DFT results

With r2SCAN, we obtain for KHgAs (P63/mmc) a mean atomic volume of 29.9 Å3/atom. Experiment gives it a volume of 29.24 Å³/atom (diffraction). Calculations on Ag2GeS3 (Cmc21) with MACE-MPA-0 (machine-learned potential) yield a mean atomic volume of 23.2 Å3/atom. Experiment gives it a volume of 22.06 Å³/atom (diffraction). With LDA, we obtain for PbTi3 (P63/mmc) a mean atomic volume of 17.4 Å3/atom. With PBE+D3(BJ), we obtain for WTe2 (Pmn21) a mean atomic volume of 24.8 Å3/atom. Calculations on barium iodide (Pnma) with r2SCAN yield a mean atomic volume of 43.2 Å3/atom. As measured, it has a volume of 42.18 Å³/atom (diffraction). With rev-vdW-DF2, we obtain for Ge2SSe (Pmc21) a mean atomic volume of 22.2 Å3/atom. With GFN1-xTB (tight binding), we obtain for PbSnSi3Ge5 (P1) a mean atomic volume of 25.4 Å3/atom. With PBE, we obtain for rhombohedral bismuth (R-3m) a mean atomic volume of 37.4 Å3/atom. In the lab, it shows a volume of 35.39 Å³/atom (diffraction). With PBE, we obtain for PtHfGe2 (Pmn21) a mean atomic volume of 18.3 Å3/atom. With PET-OMAD-S (machine-learned potential), we obtain for Mg2STe (P3m1) a mean atomic volume of 27.5 Å3/atom. With SevenNet-l3i5 (machine-learned potential), we obtain for AuSc2LiO4 (C2/m) a mean atomic volume of 13.6 Å3/atom. With r2SCAN, we obtain for Al3Ba3SiGe2 (R32) a mean atomic volume of 28.2 Å3/atom.